orthorhombic Ni5RuFeMn in Pmm2; PET-OMat-S (machine-learned potential) (remark: without LO-TO splitting); maximum zone-center phonon frequency (no LO-TO splitting) 269 cm-1
trigonal ZrHfS3Se in P3m1, +1.2% biaxial strain in the (0001) plane; GW (G₀W₀@PBE); calculated electronic band gap 1.22 eV
monoclinic Ta3Ti2C5 in C2/m; LDA (VWN); electronic DOS in a window of about ±0.2 eV centered on the Fermi energy 0.310 states/eV per atom
tetragonal SnCdTe2 in P4mm; SCAN (remark: doubtful); mean carrier speed at the Fermi energy 4.560 10⁵ m/s
hexagonal GaInS2 in P6_3mc, +1.5% biaxial strain in the (0001) plane; PBE0@PBE; calculated electronic band gap 2.21 eV
wurtzite SiC, +1.5% biaxial strain in the (0001) plane; PBE+D3(BJ); wavenumber of the lowest-lying optical phonon at the Brillouin zone centre (negative if imaginary) 262.2 cm-1
HfTiN2 in P4/mmm; DFT-r2SCAN; Debye temperature from elastic constants 646.0 K
Ba2ZrPbO6 in Fm-3m, +2% biaxial strain in the (111) plane, other dimensions held; DFT-PBEsol (remark: without LO-TO splitting); maximum zone-center phonon frequency (no LO-TO splitting) 700 cm-1
rhombohedral Co3Li2SbO8 in R-3m; DFT-PBE; cell volume per atom 10.1 Å3/atom
rhombohedral Zr3Te2S in R32, +1.6% biaxial strain in the (0001) plane; BLYP; wavenumber of the lowest-lying optical phonon at the Brillouin zone centre (negative if imaginary) 97.89 cm-1
CoPt2Ni in R3m; DFT-PBEsol; cell volume per atom 13.1 Å3/atom
Hg6S5Se in P3m1; LDA (VWN); calculated electronic band gap 0.00 eV
tetragonal TiSnBa2O6 in P4/mmm, -0.8% biaxial strain in the (001) plane; DFT-PBE; cell volume per atom 13.8 Å3/atom
epsilon-TiH2; SevenNet-l3i5 (machine-learned potential); Voigt–Reuss–Hill shear modulus 28.32 GPa; Young's modulus (Voigt–Reuss–Hill average) 80.21 GPa; elastic stiffness c11 237.6 GPa; elastic stiffness c12 136.2 GPa; elastic stiffness c13 149.8 GPa; elastic stiffness c33 153.0 GPa
tetragonal SnTiPb2O6 in P4/mmm; DFT-PBE; crystallographic density D_x 8.506 g/cm3; mean NN distance 2.164 Å; cell length a 5.706 Å; lattice parameter c 4.059 Å; ⟨d⟩ from the Pb site to its 12 NNs 2.859 Å
Na2TiF6 in P-3m1; PET-MAD-S 1.6 (machine-learned potential) (remark: doubtful: the cell is unstable against strain in DFT); elastic stiffness c11 78.64 GPa; elastic stiffness c12 24.41 GPa; elastic stiffness c13 20.12 GPa; elastic stiffness c33 60.74 GPa; elastic stiffness c44 -7.73 GPa
hexagonal MoCr2N3 in P-62m, P-62m order with 42% unlike pairs; DFT-PBE (remark: doubtful); crystallographic density D_x 7.499 g/cm3; mean NN distance 2.067 Å; cell length a 4.806 Å; lattice parameter c 5.357 Å
tetragonal In3Cd2RhCe in P-4m2; DFT-PBEsol; maximum spin magnetic moment on a single atom 0.506 μB
rhombohedral InY3N4 in R-3m; DFT-PBEsol; cell volume per atom 13.8 Å3/atom
YZnGaO4 in R3m, +1.6% biaxial strain in the (10-10) plane; DFT-PBE; electron effective mass m* 0.32 m_e
FeSi-type MnSi; revTPSS; electronic DOS in a window of about ±0.2 eV centered on the Fermi energy 0.517 states/eV per atom; spin polarisation in the vicinity of the Fermi level -72.78 %; maximum spin magnetic moment on a single atom 1.059 μB; vs observed: ordered moment 0.4 μB (cubic B20, for Mn, 0 K)
orthorhombic Cd6SeSTe4 in C222; DFT-r2SCAN; formation energy -0.61 eV/atom
cubic Sn3As4 in P-43m; GW (G₀W₀@PBE); calculated lowest direct bandgap 0.826 eV
tetragonal SnZnCu2S4 in I-4; DFT-PBE; formation energy -0.46 eV/atom; vs observed: formation enthalpy -468 kJ/mol (at 298 K, by reaction calorimetry from simple sulphides)